KInTe2 (potassium indium telluride) (I4/mcm, #140); r2SCAN+rVV10 with independent particles and HSE06's gap, where absorption reaches 1 per μm (remark: by direct transitions alone, 0.79 eV above the indirect gap); absorption onset (α = 1 μm⁻¹) 2.51 eV
ScS (P63/mmc); DFT-PBEsol; ωln 25.0 meV; product λ⟨ω²⟩ of EPC constant and mean square phonon frequency 258 meV²
tetragonal Mg2O4Ti; DFT-r2SCAN; E_form -3.16 eV per atom [measured: Mg2O4Ti (Fd-3m): formation enthalpy = -2164 kJ/mol (298 K)]
KCaIrH6 (F-43m); vdW-DF3-opt2; ρ_calc 4.45 g cm⁻³; formation energy with respect to competing phases -11 meV/atom
YNb2Rh2 (I4/mmm); DFT-PBEsol; mean atomic volume 17.8 A^3/atom
LiSn2As2 (lithium tin arsenide) (R-3m, #166); linear response in r2SCAN; electron-phonon mass enhancement parameter λ 0.80
Br2KO4Sb3 (Amm2, #38); G0W0@r2SCAN (with r2SCAN's spin-orbit coupling added); calculated direct QP gap (G₀W₀+SOC) 3.59 eV; calculated energy difference between the lowest direct and fundamental quasiparticle gaps (G₀W₀ including spin–orbit coupling) 0.41 eV
Ba-Sr-Cu compound BaSrCu2 (R3m, #160); r2SCAN+rVV10; E_form -0.03 eV per atom
CaBiSbO6 (P312); DFT-r2SCAN; total magnetic moment per atom 0.00 Bohr magnetons per atom
Li2US3 (lithium uranium sulfide) (C2/m, #12); DFT-r2SCAN (remark: the magnetic order is undecided); largest local moment 1.91 μ_B; net magnetization 0.19 T; magnitude of the spin polarization at the Fermi level 100 %; lowest energy among non-FM spin configurations, referenced to FM 1 meV per magnetic atom
KCu3Se3 (potassium copper selenide) (Pm-3n, #223); r2SCAN+rVV10; ρ_calc 5.08 g cm⁻³; formation energy with respect to competing phases 22 meV/atom; cohesive energy (E_coh) 3.55 eV per atom; density of states at the Fermi level 0.63 per eV per atom
Li2NiSb (F-43m); DFT-r2SCAN; average interband ε2 from 800 to 2500 nm 4.6; spectrally averaged (700–1350 nm) volume-normalised absorption of a small nanosphere in water 16.7 μm² per μm³; spectrally averaged (400–700 nm) volume-normalised absorption of a small nanosphere in water 13.8 μm² per μm³
Tl2PdBr6 (R-3); r2SCAN+rVV10; mean atomic volume 29.1 A^3/atom
ZnMoN2 (zinc molybdenum nitride) (P6_3mc, #186), carriers: both; DFT-HSE06; minimum same-k energy spacing from the lowest conduction band to the next near the conduction band minimum in HSE06 1.03 eV; minimum vertical separation between the two lowest conduction bands near the CBM (HSE06, up to 5 eV) 1.03 eV; HSE06 hole effective mass along the lightest direction 0.54 m0; HSE06-calculated hole mass mh along the highest-mass direction 0.62 m0; hole density-of-states effective mass (HSE06) 0.58 m0; assured DOS mass md* for holes from HSE06 0.58 m0
CsNaHfF6 (cesium sodium hafnium fluoride) (P6_3mc, #186); r2SCAN+rVV10; min ω_opt(Γ) 30 cm-1; highest phonon frequency at Γ with the non-analytical term correction 606 cm-1
Mg-Pd compound Mg2Pd (I4/mcm, #140); DFT-r2SCAN; ρ_calc 4.55 g cm⁻³; density of states at the Fermi level 0.22 per eV per atom
HfS2 (hafnium sulfide) (R-3m, #166); DFT-HSE06; calculated lowest direct bandgap 3.00 eV
half-Heusler ScAuSn (F-43m); DFT-r2SCAN; mean atomic volume 22.5 A^3/atom [measured: volume = 22.04 Å³/atom (diffraction)]
Po4Sc2Sr (P2/c, #13); DFT-HSE06; calculated lowest direct bandgap 1.01 eV
LiBiO2 (lithium bismuth oxide) (Pnma, #62); r2SCAN+D4; DOS effective mass of electrons mde 0.78 m0; smallest vertical gap to the next band up among states near the conduction band edge 0.00 eV; lightest principal electron mass 0.24 m0; effective electron mass mn* in the direction of largest mass 2.16 m0; splitting between the lowest and next conduction bands at the conduction band minimum 0.12 eV; valence-band DOS effective mass 1.74 m0
Ag4S6SeTe (Cm, #8); DFT-r2SCAN; E_form -0.03 eV per atom
ScTiN2 (scandium titanium nitride) (R-3m, #166); DFT-r2SCAN; logarithmic moment ω_log of the Eliashberg spectral function at the r2SCAN level 41.9 meV; λL (clean limit, r2SCAN) 41 nm; intrinsic coherence length ξ0 from r²SCAN 320 nm; r2SCAN superconducting gap anisotropy on the Fermi surface 49 %; λ⟨ω²⟩ (r2SCAN) 1092 meV²
BeGeN2 (Pm, #6); DFT-HSE06; calculated lowest direct bandgap 4.83 eV; ρ_calc 4.99 g cm⁻³; formation energy with respect to competing phases -151 meV/atom [measured: BeGeN2 (Pmc21): band gap = 4.9 eV (powder, diffuse reflectance)]
AgBiS2 (silver bismuth sulfide) (R-3m, #166); DFT (LDA); mean atomic volume 20.6 A^3/atom [measured: AgBiS2 (P-3m1): volume = 22.79 Å³/atom (diffraction)]
BiMg2O6P (Cmcm, #63); DFT-HSE06; ε_inf 3.17; min ω_opt(Γ) 48 cm-1; highest phonon frequency at Γ with the non-analytical term correction 1177 cm-1
I3Sb (C2/m, #12); r2SCAN+rVV10; formation energy with respect to competing phases 21 meV/atom
YTe (yttrium telluride) (P6_3/mmc, #194); DFT-PBEsol; ωln 10.3 meV; London penetration depth λL in the clean limit 67 nm; ξ0 (clean limit) 1714 nm; product λ⟨ω²⟩ of EPC constant and mean square phonon frequency 66 meV²
AsPSrZn (P2_1/m, #11); r2SCAN+rVV10; ρ_calc 4.96 g cm⁻³; cohesive energy (E_coh) 3.41 eV per atom; density of states at the Fermi level 0.023 per eV per atom
ZrSnS4 (zirconium tin sulfide) (P-3m1, #164); r2SCAN+rVV10 (remark: without LO-TO splitting); ω_max(Γ) 359 cm-1
La2O2Se (I4/mmm); DFT-r2SCAN; clamped-ion permittivity ε∞ computed with the r2SCAN functional 5.54
Ca2MgAg3 (R-3m); DFT-PBEsol; total magnetic moment per atom 0.00 Bohr magnetons per atom
Sr2Bi3Sb3 (strontium bismuth antimonide) (P4mm, #99); r2SCAN+rVV10, for the best-conducting or the mean polarisation; first plasmon energy Ep (best-conducting or mean polarisation) 14.32 eV